With GLLB-SC, we obtain for ordered Ge0.5Si2.5N4 (I-4, no. 82) (+2% isotropic strain within the (110) plane) a computed band gap of 5.32 eV. With DFT-PBEsol, we obtain for TaSiC2 (P6_3mc, no. 186) a V/N of 12.2 Å^3/atom. With EAM (force field), we obtain for ordered W0.125Mo0.875 (P2/m, no. 10) a bulk elastic modulus of 276 GPa. Calculations on In2Al2As3P (Pm) with DFT (r2SCAN) yield an aggregate shear-wave velocity VS of 2.886 km s⁻¹ and an elastic Debye temperature θD of 327.9 K. With DFT-PBEsol, we obtain for SnCoCu2Te4 (C2, no. 5) a V/N of 27.0 Å^3/atom. Calculations on CdHg2Te3 (C2, no. 5) with HSE06@PBE yield a computed smallest direct gap of 1.263 eV. Calculations on AlNaSi (P4/nmm, no. 129) with PBE+D3(BJ) yield a V/N of 20.0 Å^3/atom. Experiment gives AlNaSi (P4/nmm) a volume of 21.03 Å³/atom (diffraction). Calculations on Cr2OSI2 (Pmm2, no. 25) (pressure: 3 GPa) with r2SCAN+rVV10 yield a net magnetization of 1.00 μB/atom. Calculations on wurtzite MgO ([0001] axis strained by +2.4%, remaining dimensions unchanged) with DFT (r2SCAN) yield a softest optical mode frequency at q = 0 (negative if unstable) of 189.0 cm-1. With SevenNet-l3i5 (machine-learned potential), we obtain for Cu7InO4 (P2/m, no. 10) a softest optical mode frequency at q = 0 (negative if unstable) of 49.01 cm-1. With PET-OMAD-S (machine-learned potential), we obtain for Ga2In4P3As3 (Cm, no. 8) a bulk elastic modulus of 61 GPa. With DFT-PBEsol, we obtain for calcite-type ZnCO3 (+1.5% isotropic strain within the (0001) plane) a conduction-band effective mass of 0.65 mₑ.